Computed values

[PET-OMAD-S (machine-learned potential)] SrCd (space group Pm-3m): G_VRH = 17.26 GPa, modulus of elasticity (Hill average) = 43.01 GPa, c11 = 43.77 GPa, c12 = 20.42 GPa, c44 = 22.43 GPa, νH = 0.246
[vdW-DF2] LaAuCuGa (space group R3m), on the lattice of LaNiCuGa: average DOS within approximately ±0.2 eV of the Fermi level = 0.689 states/eV per atom, average electron speed at the Fermi level = 3.979 10⁵ m/s
[r²SCAN] L12 CoPt3, +3% (001) biaxial strain: V/N = 15 A^3/atom [expt.: unstrained CoPt3 (Pm-3m): volume 14.06 Å³/atom (diffraction)]
[r²SCAN] tetragonal RbKAu2C4 (space group I4/mmm, no. 139): electron effective mass = 0.47 mₑ
[HSE06] TiMo2Ru (space group I4/mmm), on the lattice of TiTa2Ru: average DOS within approximately ±0.2 eV of the Fermi level = 0.350 states/eV per atom
[r²SCAN] orthorhombic La3Zn2Ge (space group Cmmm, no. 65): enthalpy of formation = -0.5 eV/atom
[PET-OMAD-S (machine-learned potential)] tetragonal CaCrO4 (space group I4_1/amd, no. 141), 2.5 GPa: c44 = 33.20 GPa, νH = 0.343, aggregate compressional wave velocity VP = 6.303 km/s, polycrystalline shear wave velocity = 3.085 km/s, elastic-constant Debye temperature TD = 438.0 K
[PBEsol] scheelite-type YVO4, -1% (100) biaxial strain: calculated band gap Eg = 2.7 eV [expt.: unstrained YVO4 (I41/amd): optical gap 4.0 eV (absorption edge, approximate)]
[r²SCAN] Cu2CrInO4 (space group C2/m) (remark: not the ground state): highest spin magnetic moment among all atomic sites = 2.644 μ_B
[PBE0-1/3+SOC] rhombohedral In2Ga2Al3P7 (space group R3m, no. 160): calculated band gap Eg = 2.9 eV
[LDA] orthorhombic ZnBiP (space group I2_12_12_1, no. 24): enthalpy of formation = 0.1 eV/atom
[PBEsol] L12 Fe3Ge, +1.6% (001) biaxial strain (remark: without LO-TO splitting): highest Γ-point phonon frequency = 284 1/cm
[r²SCAN] orthorhombic Pb3CdTe4 (space group Pmmm, no. 47), +2% (001) biaxial strain: V/N = 34 A^3/atom
[HSE06] orthorhombic Y2NiAg (space group Amm2, no. 38), [001], [100] shear strain component = +4.5% (remark: without LO-TO splitting): highest Γ-point phonon frequency = 191 1/cm
[PBEsol] hexagonal HfTiB4 (space group P6/mmm, no. 191) (remark: without LO-TO splitting): highest Γ-point phonon frequency = 867 1/cm
[r²SCAN] Mg2Si (space group P4/nmm): average DOS within approximately ±0.2 eV of the Fermi level = 0.255 states/eV per atom, Drude plasma energy ħω_p averaged over directions = 3.942 eV, bare in-plane plasma frequency ωp,ab = 4.368 eV, Drude plasma frequency for light polarized along c = 2.908 eV, bulk resistivity × MFP, directional mean = 21.93 10⁻¹⁶ Ω m², basal-plane ρλ = 18.16 10⁻¹⁶ Ω m²
[MACE-MPA-0 (machine-learned potential)] orthorhombic Sc4Sb3Se (space group Cmmm, no. 65): V/N = 24 A^3/atom
[PBEsol] SrSF6 (space group C2), on the lattice of BaSF6 (remark: without LO-TO splitting): highest Γ-point phonon frequency = 776 1/cm
[PBEsol] tetragonal BaYSe2F (space group P4/mmm, no. 123) (remark: without LO-TO splitting): highest Γ-point phonon frequency = 431 1/cm
[r2SCAN+SOC] rhombohedral Y2Ir3Zn (space group R-3m, no. 166): average DOS within approximately ±0.2 eV of the Fermi level = 0.768 states/eV per atom
[PBEsol+DMFT] trigonal TiPt2Se4Te2 (space group P-3m1, no. 164): largest long-lived d-shell local moment in the paramagnetic state = 0.286 μ_B, instantaneous d-shell moment (maximum over sites) = 1.487 μ_B, quasiparticle mass enhancement = 1.243
[HSE06] tetragonal Zn5Se4Te (space group I-4m2, no. 119), +2% (100) biaxial strain, out-of-plane dimension fixed: calculated minimum vertical band gap = 1.744 eV, strain energy per atom = 8.066 meV per atom, average in-plane stress (σxx + σyy)/2 (tensile > 0) = 2.548 GPa
[r²SCAN] hexagonal TaRuGe (space group P-6m2, no. 187): average DOS within approximately ±0.2 eV of the Fermi level = 0.466 states/eV per atom, average electron speed at the Fermi level = 6.200 10⁵ m/s, Drude plasma energy ħω_p averaged over directions = 5.808 eV, bare in-plane plasma frequency ωp,ab = 5.104 eV, Drude plasma frequency for light polarized along c = 7.008 eV, bulk resistivity × MFP, directional mean = 9.862 10⁻¹⁶ Ω m²
[PBEsol] tetragonal Mn3Fe2 (space group P4/mmm, no. 123): magnetic moment per atom = 1.4 μB per atom